Calculated properties

GGA-PBEsol run on LuScF₆ (space group P2/m) (remark: doubtful) finished: CBM effective mass = 3.19 m_e
PET-OMat-S (machine-learned potential) run on SnP3 (space group R-3m), +4.5% uniaxial strain along [0001] finished: V/N = 22 Å^3/atom [measured: unstrained SnP3 (R-3m): volume 20.65 Å³/atom (diffraction)]
PET-OMat-S (machine-learned potential) run on WC-type niobium mononitride finished: frequency of the lowest Γ-point optical mode (negative values denote imaginary frequencies) = 520.8 cm-1
GGA-PBEsol run on ordered CrZr₀.₅Ti₀.₅N₂ (space group Pmm2), +0.5% uniaxial strain along [010] finished: longest N–neighbour distance in the first coordination sphere = 2.206 angstrom, average transverse strain = -0.083 %
PET-OMAD-S (machine-learned potential) run on Ni2AlAs (space group Pmn21), +1.6% biaxial strain in the (001) plane finished: V/N = 13 Å^3/atom
vdW-DF-C09 run on cubic PTO (space group Pm3̄m), started as Pm-3m finished: Debye temperature from elastic constants = 512.6 K [measured: PbTiO3 (P4mm): Debye temperature 337 K (polycrystal, calorimetric, specific heat)]
SevenNet-0 (machine-learned potential) run on AlMoB₃ (space group Cm) finished: Hill shear modulus = 75.35 GPa, Young's modulus (Voigt–Reuss–Hill average) = 201.3 GPa
GW (G₀W₀@PBEsol) run on ZnTe (space group F-43m), +2% biaxial strain in the (001) plane finished: calculated minimum direct energy gap = 2.025 eV [measured: unstrained ZnTe (cubic, F-43m): band gap 2.2 eV (298 K)]
SCAN run on Bi2RuAlO6 (space group C2/m) (remark: doubtful) finished: highest spin magnetic moment among all atomic sites = 0.000 μ_B
GGA-PBE run on CuLiS (space group P6₃/mmc) finished: V/N = 15 Å^3/atom
GGA-PBE run on hcp tin finished: ab-plane ρ × λ = 7.179 10⁻¹⁶ Ω m², ρλ product along [001] = 6.795 10⁻¹⁶ Ω m², ΔE vs. the cubic diamond phase = 62.21 meV per atom
GGA-PBE run on KNbO3 (space group Pm-3m), -2.4% uniaxial strain along [111], other dimensions held finished: mean nearest-neighbour distance = 2.154 angstrom, shortest center-to-vertex distance in the O coordination polyhedron = 1.993 angstrom, longest O–neighbour distance in the first coordination sphere = 1.993 angstrom